First-principles data

crystal & symmetry & case & theory & remark & result & experiment \\
\hline
CsRbNaScF6 & P42/mmc & - & PET-MAD-S 1.6 (machine-learned potential) & - & E_f -3.6 eV atom⁻¹ & - \\
ε1-Cu3Ge & Pmmn, No. 59 & - & r2SCAN+D3(BJ) & - & density of states N(E) averaged over approximately EF ± 0.2 eV 0.263 states/eV per atom & - \\
ordered In0.75Ga0.25Se & P3m1, No. 156 & ε_biax = +1% in the (0001) plane, all other strains zero & rev-vdW-DF2 & doubtful: the gap is so narrow that the bands may be crossed or inverted & theoretical Eg 0.1 eV & - \\
NaMnSb & P4/nmm, No. 129 & - & PET-OMat-S (machine-learned potential) & not the ground state & V/N 26 Å^3/atom & - \\
PVO4 & Cmmm, No. 65 & - & SevenNet-0 (machine-learned potential) & not the ground state & bulk elastic modulus 260 GPa & - \\
hP12-WB2 & - & under biaxial strain of -2.4% in the (10-10) plane & rev-vdW-DF2 & - & theoretical Eg 0.0 eV & unstrained WB2 (P63/mmc): band gap 0 eV (metallic, no gap) \\
Al2PAs & R3m & at 2 GPa & PBEsol & - & hole effective mass mh* harmonically averaged over directions 0.285 m_e & - \\
rock-salt SrTe & Fm-3m & +0.8% biaxial strain in the (001) plane & GW (G0W0@PBE) & - & theoretical Eg 2.7 eV & unstrained SrTe (Fm-3m): smallest direct gap 3.6 eV (optical spectroscopy) \\
β-LiAsSe2 & - & - & PBE+D3 & doubtful & me* 0.28 m_e & - \\
Sc2TaNbO8 & I-4 & -3% biaxial strain in the (001) plane, other dimensions held & PBE0 & - & theoretical Eg 5.8 eV & - \\
Ta2Nb3MoC6 & P3m1, No. 156 & - & PET-OMat-S (machine-learned potential) & - & lowest zone-center optical phonon frequency (negative if imaginary) 60.10 cm-1 & - \\
GeTiO3 & R-3, No. 148 & under biaxial strain of -2% in the (0001) plane & PBEsol & - & me* 1.40 m_e & - \\